Calculated properties

With DFT (LDA), we obtain for AgCu [P3m1] (-2.25% biaxial strain in the (11-20) plane) a DOS within ~0.2 eV of EF of 0.269 states/eV per atom, a mean magnitude of the group velocity on the Fermi surface of 11.39 10⁵ m/s and a mean in-plane normal stress in the tension-positive convention of -3.065 GPa. Calculations on Hf2ZrGeO8 [R3m] with r2SCAN+D3(BJ)-ATM yield a harmonic average of the effective mass of holes over crystal directions of 1.097 m0. With HSE03, we obtain for 1T-HfS2 [P-3m1] a computed min. direct gap of 2.466 eV. With TPSS, we obtain for GeSn2N4 [P21/m] (+3% uniaxial strain along [001]) an electron effective mass m* of 0.12 m0. Calculations on a freestanding sheet of MoSSe (ε_biax = +2% in plane) with DFT-PBEsol (remark: without LO-TO splitting) yield a highest Γ-point phonon frequency of 433 cm-1. Calculations on ordered MgCl1.5Br0.5 [P-6m2, hexagonal] with DFT-PBEsol yield a static dielectric constant κ of 8. Calculations on MnFeNi [P3m1] (+1.8% shear strain between [0001] and [1-100]) with DFT-PBEsol yield an average nearest-neighbor distance ⟨dNN⟩ of 2.371 Å, a shortest Fe–X distance (X in the first shell) of 2.340 Å and a longest center-to-vertex distance in the Fe coordination polyhedron of 2.509 Å. With DFT-PBE, we obtain for Ga2B2N3P [Cm, monoclinic] a harmonic average of the effective mass of holes over crystal directions of 0.451 m0. Calculations on RbAgCuBr4 [P42/mmc] (+1% biaxial strain in the (100) plane) with DFT-PBEsol yield a DOS within ~0.4 eV of EF of 0.199 states/eV per atom, an energy difference ΔE with respect to the unstrained lattice of 0.604 meV per atom and a mean in-plane normal stress in the tension-positive convention of 0.252 GPa. Calculations on ordered Hf0.5Zr0.5C [Imma, orthorhombic] with PET-MAD-S 1.6 (machine-learned potential) yield a total energy with respect to the R-3m-ordered phase of 0.659 meV per atom. With DFT-PBEsol, we obtain for tetragonal HfSrO3 ((001) plane strained biaxially by +4.5%, remaining dimensions unchanged) a computed min. direct gap of 3.729 eV. As measured, HfSrO3 (Pnma) has a band gap of 6.1 eV (film, spectroscopic ellipsometry). With DFT-r2SCAN, we obtain for AlCd2AgTe4 [Pm, monoclinic] a total energy with respect to the Pmm2-ordered phase of -15.51 meV per atom. Calculations on CdMgSSe [P3m1, trigonal] ((10-10) plane strained biaxially by +2.4%) with DFT-PBE yield a mean atomic volume of 27 Å3/atom. With WC, we obtain for Li2O [Fm-3m] (+2.4% biaxial strain in the (110) plane) an energy difference ΔE with respect to the unstrained lattice of 5.133 meV per atom and a mean in-plane normal stress in the tension-positive convention of 4.107 GPa. Calculations on Al7SrCaGe [P4mm, tetragonal] with PET-OMat-S (machine-learned potential) yield a Hill-averaged shear modulus GH of 17.22 GPa, a Hill-averaged Young's modulus of 46.80 GPa, a C11 of 75.62 GPa, a C12 of 37.79 GPa, a C13 of 43.82 GPa and a C33 of 104.1 GPa. With DFT-r2SCAN, we obtain for ZrHf2SiO8 [C222, orthorhombic] a ΔEf of -3.5 eV/atom. Calculations on GaAlP2 [R3m] (+3% biaxial strain in the (11-20) plane, other dimensions held) with MACE-MPA-0 (machine-learned potential) yield an energy difference ΔE with respect to the unstrained lattice of 23.07 meV per atom and a mean in-plane normal stress in the tension-positive convention of 5.596 GPa. Calculations on ordered Si0.5Sn0.5 [P63/mmc, hexagonal] with DFT (LDA) yield a mass density of 5.648 g/cm³, an average nearest-neighbor distance ⟨dNN⟩ of 2.795 Å, a cell parameter a of 3.768 Å, a c of 7.019 Å and a shortest Sn nearest-neighbor distance of 2.795 Å. With CHGNet 0.3.0 (machine-learned potential), we obtain for PtRuBe2 [P4/mmm, tetragonal] (at 4 GPa) (remark: without LO-TO splitting) a highest Γ-point phonon frequency of 424 cm-1. With HSE06@PBE, we obtain for SnGeSi2O8 [Imm2, orthorhombic] (+1.5% strain along the [010] axis, no transverse cell relaxation) a computed electronic band gap of 4.5 eV. Calculations on matlockite-type BaFCl with DFT-PBEsol (remark: without LO-TO splitting) yield a highest Γ-point phonon frequency of 289 cm-1. Calculations on Ni2Pd3Co [Amm2, orthorhombic] ((001) plane strained biaxially by +2%) with DFT-PBE yield a mean atomic volume of 14 Å3/atom. With DFT-PBEsol, we obtain for AlCo2Ir [Immm, orthorhombic] (uniaxial strain ε = -1.5% along [100]) a mean magnitude of the group velocity on the Fermi surface of 2.315 10⁵ m/s, a spin polarization near the Fermi level of -49.56 %, a maximum spin magnetic moment on a single atom of 1.521 μB, an energy difference ΔE with respect to the unstrained lattice of 1.849 meV per atom and a stress along the uniaxial loading direction (positive for tension) of -3.503 GPa. Calculations on MnP-type PtSi ((001) plane strained biaxially by +2.4%, remaining dimensions unchanged) with DFT-PBE yield a DOS within ~0.2 eV of EF of 0.253 states/eV per atom, an energy difference ΔE with respect to the unstrained lattice of 18.87 meV per atom and a mean in-plane normal stress in the tension-positive convention of 7.800 GPa. With optB88-vdW, we obtain for Pb2Ir3La [P6/mmm, hexagonal] a DOS within ~0.2 eV of EF of 0.560 states/eV per atom. With DFT-PBE, we obtain for Pb7Cr2YLa2 [Cmmm, orthorhombic] a total magnetic moment per atom of 0.6 Bohr magnetons per atom. Calculations on Sn3FeO2F10 [C2/m, monoclinic] with PBE+U yield a ΔEf of -2.5 eV/atom. With SCAN, we obtain for ordered Sn0.5Ge0.5N [R-3m, rhombohedral] a DOS within ~0.2 eV of EF of 0.262 states/eV per atom and a mean magnitude of the group velocity on the Fermi surface of 5.347 10⁵ m/s. Calculations on ThTc2Si2 [I4/mmm] (+0.8% biaxial strain in the (001) plane) with optB86b-vdW yield a mean atomic volume of 18 Å3/atom. Calculations on LiCs2SbCl6 [I4/mmm, tetragonal] with PBE+D3 yield a mean atomic volume of 30 Å3/atom. With DFT-PBE, we obtain for NbSiC2 [P-4m2, tetragonal] a mean atomic volume of 12 Å3/atom. Calculations on ordered Sc0.6Al0.4N [C2/m, monoclinic] with PET-OMAD-S (machine-learned potential) yield a mean atomic volume of 10 Å3/atom.